PBE0 predicts that HgCdSe₂ [P3m1, #156] (+4.5% shear deformation between [1-100] and [0001]) (remark: doubtful: the step to a band edge, which was taken from another method's bands, may not hold here) has a calculated energy gap of 1.01 eV.
rVV10 gives In₂SeS [P-3m1, #164] (+1% biaxial strain parallel to (0001)) a calculated energy gap of 0.26 eV.
optB86b-vdW gives NiCu₂Al [P2/m, #10] ((001) plane strained biaxially by +1%, remaining dimensions unchanged) a calculated energy gap of 0.00 eV.
optB88-vdW gives lanthanum orthotantalate [P-4m2, #115] a calculated energy gap of 2.06 eV.
rSCAN gives CdMgSe₂ [P3m1, #156] a calculated energy gap of 1.77 eV.
DFT (PBE) predicts that GeSi₁₁ [P-4m2, #115] (+2.4% biaxial strain parallel to (001)) has a calculated energy gap of 0.19 eV.
hybrid DFT (HSE06) gives TlAgI2 [P4/mmm] a calculated energy gap of 1.15 eV.
WC gives Zr4HfN5 [R-3m] a calculated energy gap of 0.00 eV.
DFT (PBEsol) predicts that alpha-Sn [Fd-3m] (-1.5% biaxial strain in the (001) plane) has a calculated energy gap of 0.00 eV. When unstrained Sn (α, Fd-3m) is measured, the band gap is 0.0 eV (0 K).
SCAN gives La₂PbS₄ [I-42d, #122] (-2.4% biaxial strain parallel to (110)) (remark: doubtful: the k-points may have missed a band edge, or a crossing of bands) a calculated energy gap of 2.48 eV.
HSE06@PBE gives InGaN₂ [R3m, #160] ((0001) plane strained biaxially by -3.6%, remaining dimensions unchanged) a calculated energy gap of 1.23 eV. When In0.5Ga0.5N (alloy, wurtzite, P63mc) is measured, the band gap is 1.75 eV (film, 295 K, optical absorption).
DFT-LDA predicts that KGe₃P₃ [Pmc2₁, #26] (+1.2% biaxial strain parallel to (001)) has a calculated energy gap of 0.90 eV.
DFT (PBEsol) predicts that 4H-zinc monoselenide has a calculated energy gap of 1.25 eV. Measurements on ZnSe (F-43m) find a band gap of 2.7 eV (bulk).
DFT (PBEsol) gives lonsdaleite (C) [P63/mmc] a calculated energy gap of 3.05 eV. Experiment gives C (diamond, Fd-3m) a band gap of 5.5 eV (bulk).
hybrid DFT (HSE06) predicts that GaAlN₂ [P3m1, #156] has a calculated energy gap of 4.13 eV.
DFT-LDA gives Ta₃W₄Ag [Pm, #6] a calculated energy gap of 0.00 eV.